Calculated properties

At the PET-OMAD-S (machine-learned potential) level, indium gallium zinc oxide [R3m] shows a cell volume per atom of 11.7 Å3/atom. According to PBE+D3, β-antimony(III,V) oxide has a cell volume per atom of 13.1 Å3/atom. In the lab, SbO2 (C2/c) shows a volume of 12.66 Å³/atom (diffraction). According to DFT (PBE), TaNb2W4Al [P4/mmm] (+3.6% biaxial strain in the (110) plane, other dimensions held) has a mean density of states in a window of roughly ±0.2 eV centred on EF of 0.937 states/eV per atom, a total energy per atom referenced to zero strain of 59.51 meV/atom and an average of the two in-plane principal stresses (tension taken as positive) of 14.68 GPa. According to SevenNet-l3i5 (machine-learned potential), Ga2AlAsSb2 [P3m1] (under biaxial strain of +1% in the (0001) plane) has a total energy per atom referenced to zero strain of 1.327 meV/atom and an average of the two in-plane principal stresses (tension taken as positive) of 0.749 GPa. According to MACE-MPA-0 (machine-learned potential), KSc2TaO6 [P4mm] has a cell volume per atom of 13.3 Å3/atom. According to DFT (PBE), Cd4HfSnO8 [P2/m] (-0.5% biaxial strain in the (010) plane) has a cell volume per atom of 13.3 Å3/atom. According to PET-OMat-S (machine-learned potential), InGaPAs [P-4m2] (under biaxial strain of -3.6% in the (110) plane) (remark: without LO-TO splitting) has an ω_max(Γ) of 338 cm^-1. At the DFT (PBE) level, hafnium dioxide [C2/m] shows a cell volume per atom of 14.8 Å3/atom. When HfO2 (P21/c) is measured, the volume is 11.53 Å³/atom (diffraction). According to r2SCAN meta-GGA, Zr2GeSiO8 [I-4] has a cell volume per atom of 10.2 Å3/atom. According to MACE-MPA-0 (machine-learned potential), TaRuN2 [P-6] has an E_form of -0.42 eV atom⁻¹. At the GLLB-SC level, h-BN [P63/mmc] (remark: doubtful) shows a mh* (harmonic average over directions) of 1.085 m_0. According to DFT (PBE), Nb2CoAlS2 [Pm] (under uniaxial strain of -1.5% in the [100] direction, other dimensions fixed) has a mean density of states in a window of roughly ±0.2 eV centred on EF of 0.376 states/eV per atom, a total energy per atom referenced to zero strain of 3.174 meV/atom and a uniaxial tensile stress (negative in compression) of -4.429 GPa. According to DFT (PBE), monoclinic dilithium carbonate (under biaxial strain of -0.75% in the (100) plane) has a cell volume per atom of 10.0 Å3/atom. Measurements on unstrained Li2CO3 (C2/c) find a volume of 9.74 Å³/atom (diffraction). According to DFT (PBEsol), rhombohedral gallium trifluoride has a lattice parameter a of 4.982 Å. Measurements on it find a = 5, c = 12.97 Å (VF3 type). At the vdW-DF-C09 level, Ir4GeSi3 [R3] (remark: doubtful) shows a mean density of states in a window of roughly ±0.2 eV centred on EF of 0.102 states/eV per atom. At the DFT-LDA level, platinum dialuminide [I4/mmm] (-3% equibiaxial strain in (001), other strain components zero) shows a mean density of states in a window of roughly ±0.2 eV centred on EF of 0.228 states/eV per atom and a ⟨vF⟩ of 9.586 10⁵ m/s. According to r2SCAN meta-GGA, Sc2Ga2AlN5 [C2/m] has a mh* (harmonic average over directions) of 0.595 m_0. According to r2SCAN+D3(BJ), wurtzite MgTe [P63mc] (+2.4% biaxial strain in the (0001) plane, other dimensions held) has a total energy per atom referenced to zero strain of 10.21 meV/atom and an average of the two in-plane principal stresses (tension taken as positive) of 1.990 GPa. According to DFT-LDA, rock-salt indium(III) nitride (remark: without LO-TO splitting) has an ω_max(Γ) of 286 cm^-1. In the lab, InN (F-43m) shows a highest zone-centre phonon of 457 cm⁻¹ (film, Raman scattering). According to HSEsol, manganese monosulfide [P6_3/mmc] (same cell size and shape as MnSe) has a computed lowest direct bandgap of 3.035 eV and a maximum local spin moment of 4.422 μ_B. As measured, unstrained MnS (α, Fm-3m) has an ordered moment of 5 μB (for Mn, 4.2 K). According to PBE0@PBE, Be2Zn2STe3 [Cm] has a computed band-gap energy of 2.88 eV. At the DFT (PBE) level, rhombohedral germanium monotelluride shows a cell volume per atom of 28.7 Å3/atom. As measured, GeTe (Fm-3m) has a volume of 27.16 Å³/atom (diffraction). At the DFT (PBE) level, Ti3NiSi4 [Pm] (under uniaxial strain of +1.5% in the [001] direction, other dimensions fixed) shows a computed band-gap energy of 0.00 eV. At the DFT (PBEsol) level, Al2GaBAs4 [P-42m] shows an electron band mass of 0.22 m_0.